DFT results

rock-salt FeO by GGA-PBEsol => cell volume per atom 9.6 Å^3/atom; vs lab value: volume 10.12 Å³/atom (298 K, diffraction)
Zr2ZnIn in Pmmm, (110) surface, 9.9 Å film by vdW-DF2 => work function φ 4.41 eV
Rh-Ni compound Rh2Ni3, film with its surfaces parallel to the (0001) planes, about 10 Å thick ({111} on the underlying cubic axes), with Pt for the outermost Ni by PBEsol+SOC => density of states within about 0.2 eV of the Fermi energy 1.460 states/eV per atom
Ba2SH2 in P-3m1, Sb substituting for S, 1 in 6 by r²SCAN50 (remark: doubtful) => theoretical max. energy gap near EF 3.259 eV, theoretical E_LUMO − E_HOMO 3.259 eV
Sc2SbSe in Pnma by GGA-PBEsol => density of states within about 0.4 eV of the Fermi energy 0.502 states/eV per atom
sigma-Ni2P2O7 in P21/c, (010) surface, 4.9 Å film by GGA-PBEsol (remark: not the ground state) => theoretical band-gap energy 0.38 eV
Mg-Pd-Au-Bi compound Mg2Pd4AuBi in R-3m, (11-20) facet, 4.5 Å film by r²SCAN => density of states within about 0.2 eV of the Fermi energy 0.520 states/eV per atom
Mg-Ir-Ag-In compound MgIrAgIn in F-43m, neutral Ir monovacancy, 32-atom cell by r²SCAN => density of states within about 0.4 eV of the Fermi energy 0.338 states/eV per atom
Sc4Ru3Ga in R-3m by HSEsol => density of states within about 0.2 eV of the Fermi energy 0.442 states/eV per atom
Nb-Pd compound NbPd, film with its surfaces parallel to the (100) planes, about 9 Å thick (on the ordered crystal's own axes), with V for the outermost Nb by GGA-PBEsol => work function φ 4.42 eV
Zr4C2N in Cmmm by GGA-PBEsol => density of states within about 0.4 eV of the Fermi energy 0.333 states/eV per atom, Zr4N3–Zr4C3 mixing energy (Cmmm endmembers as reference) -12.00 meV/atom
Pt5Ni4 in C2/m, (001) surface, 7.6 Å film by mBEEF => density of states within about 0.2 eV of the Fermi energy 0.927 states/eV per atom, spin polarisation near the Fermi level -27.19 %, maximum local spin moment 1.092 μB
Ag2HgSnTe4 in I-42m, Li substituting for Hg, 1 in 4 by GGA-PBEsol (remark: doubtful) => substitution energy -0.89 eV
Zr3CuAl3Ge2 in P-62m, Si substituting for Ge, 1 in 6 by GGA-PBEsol => substitution energy -0.17 eV
ordered In0.25Al0.75As in I212121, neutral As monovacancy (next to 4 Al), 32-atom cell by HSE06 (remark: doubtful) => net μ_spin per cell 0.000 μB, maximum local spin moment 0.000 μB
V-W-Mo compound V7W2Mo2 in C2/m, (001) facet, 11.4 Å film by r²SCAN => density of states within about 0.2 eV of the Fermi energy 0.907 states/eV per atom
Ti-Ta-Mo compound TiTa4Mo5 in P4/mmm, (110) facet, 6.8 Å film by r²SCAN+D3(BJ)-ATM (remark: doubtful: it includes the strain energy of another functional's geometry) => surface formation energy 3.08 J/m^2
TaHf2S4Se2 in P-3m1 by HSE12s => density of states within about 0.4 eV of the Fermi energy 0.253 states/eV per atom
Ta-W-Mo compound TaW2Mo4 in I4mm by EAM (force field) => elastic modulus C44 120.2 GPa, Poisson's ratio (Voigt–Reuss–Hill average) 0.305, polycrystalline longitudinal sound velocity 5.593 km/s, polycrystalline transverse sound velocity 2.964 km/s, Debye temperature from elastic constants 391.2 K
CrPt6Au in P4/mmm by PBEsol+DMFT => largest long-lived d-shell local moment in the paramagnetic state 3.326 μB, maximum equal-time d-shell moment 3.611 μB
Fe-Mo-Mn compound Fe2MoMn in Immm by GAM (remark: doubtful) => density of states within about 0.4 eV of the Fermi energy 0.926 states/eV per atom, spin polarisation near the Fermi level 11.71 %, maximum local spin moment 2.905 μB
W-Mo-Ir-Ag compound WMoIrAg, film with its surfaces parallel to the (001) planes, about 10 Å thick (on the ordered crystal's own axes), with Nb for the outermost Mo by HISS+SOC => work function φ 3.33 eV
ilmenite-type MgSiO3, Au incorporated on the Si sublattice, 12.5% Au by HSE06 => theoretical max. energy gap near EF 2.912 eV, theoretical E_LUMO − E_HOMO 2.223 eV, net μ_spin per cell 1 μB, maximum local spin moment 0.390 μB; vs lab value: undoped MgSiO3 (enstatite, Pbca): band gap 8.8 eV (300 K, normal-incidence specular reflectance)
FrKCl2 in R-3m, (11-20) surface, 11.7 Å film by HSE06 => theoretical band-gap energy 5.13 eV